First-principles data

Formula, Space group, Theory, Result, measured
DyRuAsO, P4/nmm, r2SCAN, plasma energy ħω_p 2.8 eV; Fermi velocity v_F (rms) 0.46 ×10⁶ m/s; total DOS at the Fermi level (both spins) 0.23 per eV per atom; electron-phonon interaction constant λ_el-ph 0.21; electron–phonon transport coupling constant λ_tr 0.20; phonon energy at 50% of the integrated transport EPC strength λ_tr 18 meV, -
ThTc2, P63/mmc, r2SCAN, plasma energy ħω_p 3.8 eV; Fermi velocity v_F (rms) 0.38 ×10⁶ m/s; Allen–Dynes logarithmically averaged phonon energy 8.6 meV; coupling-weighted RMS phonon energy 13 meV; product λ⟨ω²⟩ of electron-phonon coupling strength and mean-square phonon energy 130 meV²; phonon energy at 50% of the integrated e-ph coupling strength λ 9.3 meV, -
SrNiGe, Pnma, r2SCAN, plasma energy ħω_p 2.5 eV; Fermi velocity v_F (rms) 0.31 ×10⁶ m/s; Allen–Dynes logarithmically averaged phonon energy 13 meV; coupling-weighted RMS phonon energy 16 meV; product λ⟨ω²⟩ of electron-phonon coupling strength and mean-square phonon energy 86 meV²; phonon energy at 50% of the integrated e-ph coupling strength λ 12 meV, -
delafossite PdCoO2, -, r2SCAN, plasma energy ħω_p 3.8 eV; Fermi velocity v_F (rms) 0.67 ×10⁶ m/s; Allen–Dynes logarithmically averaged phonon energy 21 meV; coupling-weighted RMS phonon energy 29 meV; product λ⟨ω²⟩ of electron-phonon coupling strength and mean-square phonon energy 52 meV²; phonon energy at 50% of the integrated e-ph coupling strength λ 18 meV, "plasma energy = 0.285 eV (along c, at room temperature, from a fit to reflectance spectra, on a single crystal)"